Cu1 Hf1 Pd2, slab model of the (100) surface, about 8 Å thick ({110} on the underlying tetragonal axes), with Au for the outermost Cu by HSE06 => DOS near EF (about ±0.2 eV) 0.566 states/eV per atom
Cs2CaI4 (space group I4/mmm) by SevenNet-0 (machine-learned potential) => cell volume per atom 53.7 Å3/atom
stannite Cu2ZnGeS4, cadmium replacing germanium (Cd_Ge), 1 in 4 by r2SCAN (remark: doubtful: the moment doesn't fit the electron count, so bands are partly filled on this k-mesh) => cell spin magnetic moment 0.593 μB, maximum site-projected spin moment 0.043 μB
rhombohedral Sb (space group R-3m), substitutional nickel (Ni_Sb), 1 in 32 by HSE06 => substitutional energy 1.21 eV
monoclinic Cs1 K1 Na2 Te2 (space group C2/m), mercury replacing sodium (Hg_Na), 1 in 8 by HSE06 (remark: doubtful: it includes the strain energy of another functional's geometry) => substitutional energy 1.83 eV
cubic Mo1 Ni7 (space group Fm-3m), lead replacing molybdenum (Pb_Mo), 1 in 4 by r2SCAN+rVV10 => DOS near EF (about ±0.4 eV) 1.073 states/eV per atom, spin polarisation near the Fermi level -40.90 %, cell spin magnetic moment 9.359 μB, maximum site-projected spin moment 0.973 μB
Sc2S3 (space group Fddd), La substituting for Sc (site 2 of 2), 6.25% La by HISS => theoretical largest energy gap near the Fermi level 2.565 eV, theoretical energy gap between occupied and unoccupied states 2.565 eV; vs observed: undoped Sc2S3 (Fddd): band gap = 2.53 eV (powder, diffuse reflection spectroscopy)
trigonal Mo4 Nb5 (space group P-3m1), (0001) facet, 8.3 Å film by PBEsol => surface formation energy 2.85 J m⁻²